{"compound": "La3NiGe2", "space_group": "Pnma", "method": "DFT-r2SCAN", "volume [Å³ per atom]": 26.3}
{"compound": "CaAl2Se2S2", "space_group": "Cccm", "method": "DFT-r2SCAN", "volume [Å³ per atom]": 23.7}
{"compound": "MgInGaO4", "space_group": "R3m", "method": "DFT-r2SCAN", "volume [Å³ per atom]": 11.6}
{"compound": "Fe3PbGe2", "space_group": "Cmmm", "method": "DFT-r2SCAN", "volume [Å³ per atom]": 16.3}
{"compound": "LiFe2I6", "space_group": "C2/c", "method": "DFT-r2SCAN", "volume [Å³ per atom]": 41.0}
{"compound": "LiRh", "space_group": "P-6m2", "method": "DFT-r2SCAN", "volume [Å³ per atom]": 13.2}
{"compound": "orthorhombic cadmium orthostannate", "method": "DFT-r2SCAN", "volume [Å³ per atom]": 12.7, "measured": "volume = 12.51 Å³/atom (diffraction)"}
{"compound": "MgCu6Al6", "space_group": "Immm", "method": "DFT-r2SCAN", "volume [Å³ per atom]": 13.9}
{"compound": "Cu3MoSe4", "space_group": "P-43m", "method": "r2SCAN+rVV10", "volume [Å³ per atom]": 21.7}
{"compound": "NaAlS2", "space_group": "I-42d", "method": "DFT-r2SCAN", "volume [Å³ per atom]": 22.5}
{"compound": "chalcopyrite ZGP", "method": "r2SCAN+rVV10", "volume [Å³ per atom]": 19.7, "measured": "volume = 20.05 Å³/atom (diffraction)"}
{"compound": "Ti2CrPd", "space_group": "Fm-3m", "method": "DFT-r2SCAN", "volume [Å³ per atom]": 14.5}
{"compound": "BaMn2F6", "space_group": "P-31m", "method": "r2SCAN+U", "volume [Å³ per atom]": 16.7}
{"compound": "La5SbTe5", "space_group": "C2/m", "method": "r2SCAN+rVV10", "volume [Å³ per atom]": 36.7}
{"compound": "Zr2CuAs", "space_group": "P2_1/m", "method": "DFT-r2SCAN", "volume [Å³ per atom]": 18.0}
{"compound": "KCuO2", "space_group": "Cmcm", "method": "r2SCAN+U", "volume [Å³ per atom]": 17.3, "measured": "volume = 17.33 Å³/atom (diffraction)"}
{"compound": "BaCuScS3", "space_group": "Cmcm", "method": "DFT-r2SCAN", "volume [Å³ per atom]": 21.4}
{"compound": "Ti4WC4", "space_group": "I4/m", "method": "DFT-r2SCAN", "volume [Å³ per atom]": 11.2}
{"compound": "V5Ge3B", "space_group": "P6_3/mcm", "method": "DFT-r2SCAN", "volume [Å³ per atom]": 12.7}
{"compound": "RbLiP2O6", "space_group": "Fdd2", "method": "DFT-r2SCAN", "volume [Å³ per atom]": 14.4, "measured": "volume = 14.33 Å³/atom (296 K, diffraction)"}
{"compound": "Li2BaSiTe4", "space_group": "I-42m", "method": "DFT-r2SCAN", "volume [Å³ per atom]": 31.9}
{"compound": "monoclinic yttria", "method": "DFT-r2SCAN", "volume [Å³ per atom]": 13.8, "measured": "Y2O3 (Ia-3): volume = 14.91 Å³/atom (diffraction)"}
{"compound": "sodium yttrium oxide (NaYO2)", "space_group": "C2/c", "method": "DFT-r2SCAN", "volume [Å³ per atom]": 13.6, "measured": "volume = 13.62 Å³/atom (diffraction)"}
{"compound": "OsAl2", "space_group": "I4/mmm", "method": "HSEsol", "volume [Å³ per atom]": 13.5}